Calculations on BrCa2ClH2 (P4mm) (biaxially strained by -3% in the (001) plane) with PBE+D3(BJ) yield a volume of 17.5 Å3/atom.

With PET-OMAD-S (machine-learned potential), we obtain for In7PAs3Sb3 (Imm2) (-3% biaxial strain in the (001) plane) a volume of 29.6 Å3/atom.

With PET-OMAD-S+D3(BJ) (machine-learned potential), we obtain for kesterite copper zinc tin selenide (I-4) a volume of 21.9 Å3/atom. Measurements on Cu2ZnSnSe4 (I-42m) find a volume of 22.93 Å³/atom (diffraction).

With rev-vdW-DF2, we obtain for AsAuClTl (P3m1) (at a pressure of 2 GPa) a volume of 28.7 Å3/atom.

Calculations on As2Ga3P (Imm2) with SevenNet-l3i5 (machine-learned potential) yield a volume of 22.6 Å3/atom.

Calculations on δ′-niobium(III) nitride (biaxially strained by +2.4% in the (0001) plane) with DFT-PBEsol yield a volume of 10.8 Å3/atom. Experiment gives unstrained NbN (P63/mmc) a volume of 10.55 Å³/atom (diffraction).

With rev-vdW-DF2, we obtain for Si7C6Ge (R3m) (at 1.5 GPa) a volume of 11.9 Å3/atom.

Calculations on CdHgSe4Zn2 (P3m1) (P3m1-type order, 40% pairs of dissimilar atoms) with DFT-PBEsol yield a volume of 25.4 Å3/atom.

Calculations on CuGaI4 (P2/m) (at a pressure of 1.5 GPa) with r2SCAN+D3(BJ) yield a volume of 29.2 Å3/atom. As measured, CuGaI4 (I-4) at ambient pressure has a volume of 35.91 Å³/atom (diffraction).

Calculations on GeHf3O8 (Pmmm) with DFT-PBEsol yield a volume of 11.7 Å3/atom.

With PET-OMAD-S (machine-learned potential), we obtain for copper silver sulfide (Cmcm) (-2.4% axial strain in the [100] direction) a volume of 17.6 Å3/atom. As measured, unstrained AgCuS (Cmcm) has a volume of 18.00 Å³/atom (diffraction).

With DFT-r2SCAN, we obtain for CdZnIn4O8 (F-43m) (at 20 GPa) a volume of 12.1 Å3/atom.